Formula; Symmetry; System; Method; Remark; Result; expt.
KPb2; Fd-3m; -; vdW-DF-cx; doubtful: the k-mesh, or the interpolation on it, may be too coarse; average volume per atom 34.7 Å^3/atom; KPb2 (P63/mmc): volume = 34.44 Å³/atom (diffraction)
Mn3Pd3SiGe2; P-62m; -; LDA; -; average volume per atom 13.7 Å^3/atom; -
(10-10) MAX-phase Ta2GaC surface; -; thickness t = 10.7 Å; PBEsol; -; "average nearest-neighbor distance 2.291 Å; slab thickness d between the centres of the outermost atoms 9.491 Å; shortest interatomic distance 2.119 Å"; -
WSSe; P-6m2; N substituting for Se, 1 in 8; PBE+D3(BJ); doubtful; "total magnetic moment per cell 0.118 μB; maximum local spin moment 0.018 μB"; -
Ge2BiSb3Te8; Cm; -; LDA; doubtful: it includes the strain energy of another functional's geometry; E_f -0.09 eV/atom; -
TiCrP; P-62m; -; WC+SOC; -; electronic density of states near the Fermi level (within about 0.4 eV) 0.606 states/eV per atom; -
(010) brannerite-type CdV2O6 surface; -; thickness t = 5.3 Å; vdW-DF-C09; -; CBM depth below vacuum 4.89 eV; -
W2Mo; Cmmm; -; r²SCAN; -; electronic density of states near the Fermi level (within about 0.2 eV) 0.463 states/eV per atom; -
ScTaO4; I41md; (110) surface, 9.5 Å film; MACE-MPA-0 (machine-learned potential); -; surface energy σ 0.96 J/m²; -
wurtzite GaN; -; neutral Ga vacancy, gallium-rich, 36 atoms/cell; PET-OMat-S+D3(BJ) (machine-learned potential); -; formation energy E_f 7.61 eV; -
MnB; -; slab model of the (001) surface, roughly 8 Å in thickness, outermost Mn sites occupied by Co; revPBE; -; magnetization M 0.76 μ_B/atom; -
ordered Cd0.125Zn0.875S; P3m1; substitutional Li impurity at the Cd site, 1 out of 4; r²SCAN; -; energy of substitution -0.11 eV; -
(001) rock-salt MgO surface; -; thickness t = 12.8 Å; PET-OMAD-S (machine-learned potential); -; surface energy σ 0.96 J/m²; surface energy = 1.15 J/m² (rock-salt, (001) face)
In3GaAlSb5; Pm; -; PBE; -; mixing enthalpy with respect to Cm Ga4AlSb5 and Cm In4AlSb5 6.102 meV per atom; -
CdHgZnTe3; Imm2; -; SevenNet-l3i5 (machine-learned potential); -; "shear modulus (VRH average) 14.07 GPa; Young's modulus (Voigt–Reuss–Hill average) 37.46 GPa; polycrystalline Poisson's ratio ν (Hill average) 0.331; aggregate compressional wave velocity VP 3.006 km s⁻¹; polycrystalline transverse sound velocity 1.511 km s⁻¹; elastic Debye temperature θD 155.4 K"; -
Ga6TeSe5; -; 2D slab; PBE; -; computed Eg 1.74 eV; -
TaNbSi2C4; P3m1; neutral Ta self-interstitial, 32 atoms/cell; PBEsol; -; largest host-atom relaxation distance 1.572 Å; -
Cu2Co2AsSb; P4mm; neutral As vacancy, 24 atoms/cell; PBE; -; "electronic density of states near the Fermi level (within about 0.4 eV) 0.754 states/eV per atom; maximum local spin moment 0.000 μB"; -
YInAl2O6; R3; -; PBEsol; -; conduction-band effective mass 0.37 mₑ; -
(11-20) SrIn2P2 surface; P6_3/mmc; thickness t = 6.2 Å; PET-MAD-S 1.6+D3(BJ) (machine-learned potential); -; surface energy σ 1.00 J/m²; -
IrMn; P4/mmm; (110) surface, 3.7 Å film; LDA; -; work function φ 5.37 eV; -
fluorite-type NiSi2; -; substitutional Mn impurity at the Ni site, 1 out of 8; LDA; -; electronic density of states near the Fermi level (within about 0.4 eV) 0.232 states/eV per atom; -
GaBSb2; R3m; (11-20) surface, 4.0 Å film; LDA; -; ionisation energy 5.07 eV; -
GeBi2Te4; R3m; (0001) biaxial strain ε∥ = -1.5%, ordered-cell indexing; rVV10; -; "cell length a 4.357 Å; lattice parameter c 42.98 Å"; -